DFT results

1. RuSi (F-43m): HSE06+D3 theoretical bandgap energy 0.6 eV [measured: RuSi (P213): band gap 0.31 eV (activated resistivity)]
2. barium nickelate (BaNiO3) (P63cm, No. 185): HSE06 theoretical bandgap energy 3.4 eV
3. Ti4O7 (P1): r²SCAN+U theoretical bandgap energy 0.7 eV [measured: Ti4O7 (phase not stated): optical gap 0.25 eV (low-temperature phase, absorption onset near 5 um, optical absorption onset)]
4. GeSbS (Pnna, No. 52): HSE06+D3 theoretical bandgap energy 2.2 eV
5. ordered Mg0.5Zn0.5Te (Pna21, No. 33): HSE06 theoretical bandgap energy 2.7 eV
6. MgCrP2O7 (C2, No. 5): r²SCAN+U theoretical bandgap energy 2.2 eV
7. Si4BC4P (R3m, No. 160): r2SCAN theoretical bandgap energy 1.1 eV
8. magnesium thioaluminate (MgAl2S4) (Imma, No. 74): HSE06 theoretical bandgap energy 4.2 eV [measured: MgAl2S4 (Pnma): optical gap 4.33 eV (at 13 K, by optical absorption, on a single crystal)]
9. 4H-Si (P63/mmc): HSE06 theoretical bandgap energy 1.1 eV [measured: Si (diamond cubic, Fd-3m): band gap 1.12 eV (300 K, absorptance spectroscopy with Tauc analysis)]
10. Hf2O3Se (P21, No. 4): r²SCAN+rVV10 theoretical bandgap energy 3.0 eV
11. ScAlRhTa3O6F12 (P3, No. 143): HSE06 theoretical bandgap energy 4.5 eV
12. WTeSe (P-6m2, No. 187), start: r²SCAN: GW (G₀W₀@r²SCAN) theoretical bandgap energy 1.0 eV
13. rhombohedral barium titanate: r²SCANh theoretical bandgap energy 3.8 eV [measured: BaTiO3 (P4mm): band gap 3.15 eV]
14. BaPb14Ti16SnO48 (P4mm, No. 99): HSE06 theoretical bandgap energy 2.8 eV
15. PbTi2GeW2O12 (Pc, No. 7): G0W0 with spin-orbit coupling theoretical bandgap energy 3.1 eV
16. bismuth scandate (BiScO3) (R-3, No. 148): r2SCAN theoretical bandgap energy 2.8 eV
17. Tm3Au3Sb4 (I-43d, No. 220): HSE06 (remark: 4f levels left out) theoretical bandgap energy 1.0 eV
18. ScRh2In (P63/mmc, No. 194): r2SCAN theoretical bandgap energy 0.0 eV
19. Os2IrB6 (Pmmn, No. 59): HSE06 theoretical bandgap energy 0.0 eV
20. thionyl fluoride (SOF2) (Pmn21, No. 31): HSE06 theoretical bandgap energy 7.1 eV
21. Ag2CdSiTe2Se2 (C2): DD-RSH-CAM with spin-orbit coupling theoretical bandgap energy 1.5 eV
22. FeZr2(PO4)3 (R-3c, No. 167): r²SCAN+U theoretical bandgap energy 1.3 eV
23. TaMoO4 (I41md): r²SCAN+U theoretical bandgap energy 2.2 eV
24. K2BaBeI4Br2 (Cmc21, No. 36): HSE06 theoretical bandgap energy 5.1 eV